Computed values

PET-OMAD-S (machine-learned potential) predicts that the (110) surface of CsCl-type RbBr (Pm-3m) (11.5 Å film) has a surface energy of 0.2 J/m².

LDA predicts that a neutral As antisite on the Al site (AsAl) in ScAlPAs (Pmn2_1, No. 31) (32-site supercell) has a calculated gap between filled and empty levels of 0.068 eV.

When Rb2SnCl6 (Fm-3m) is measured, the formation enthalpy is -1529 kJ/mol, or -1.761 eV/atom (single crystal, 298 K). r²SCAN gives vacancy-ordered double perovskite Rb2SnCl6 a formation energy of -1.7 eV per atom.

PBE gives a P atom occupying a Se lattice site (PSe) (site 2 of 2) in Cd5Se2Te3 (R3m, No. 160) (x_P = 16.7%) a lattice constant a of 4.547 Å, a lattice constant c of 55.71 Å, a mean distance from the doped site to its 4 nearest neighbours of 2.553 Å and a change in volume per atom of -1.036 %.

PBEsol predicts that Co2Pt3CuAl6 (Pmm2) has a density of states within about 0.4 eV of the Fermi level of 0.362 states/eV per atom.

PBE+D3(BJ) gives a sheet of ScBiSb2Te6 (Pm, No. 6) (1L) (remark: doubtful) an electron affinity of 4.5 eV.

PBEsol predicts that Pt8Si3Ge (I4/mmm, No. 139) has a density of states within about 0.4 eV of the Fermi level of 0.266 states/eV per atom and an energy of mixing from Pt2Si and Pt2Ge in the I4/mmm structure of 3.725 meV/atom.

PBEsol predicts that a (11-20) film of BAlN2 (thickness ≈ 9 Å, indices referred to the ordered cell) has a lattice constant a of 4.675 Å, a lattice constant b of 4.942 Å, a mean distance to the nearest neighbour of 1.594 Å and a height between the outermost atoms of 7.429 Å.

In the lab, MgO (Fm-3m) shows an ionisation energy of 6.7 eV (MIES). HSE06@PBE predicts that the (001) surface of MgO (4.2 Å thick layer) has an ionization potential of 6.5 eV.

PBE gives Zn5SSe2Te2 (Cm) a mean electron effective mass of 0.09 electron masses.

In the lab, WO3 (P21/c) shows a smallest direct gap of 3.5 eV (direct optical gap, photoelectrochemical). HSE06@PBE predicts that tetragonal WO3 (P4/ncc, No. 130) has a calculated smallest direct gap of 2.637 eV.

Experimentally, Ag (Fm-3m) has a work function of 4.35 eV (UPS). PW91 predicts that the (10-11) surface of Ag (R-3m) (12.3 Å film) has a work function of 4.3 eV.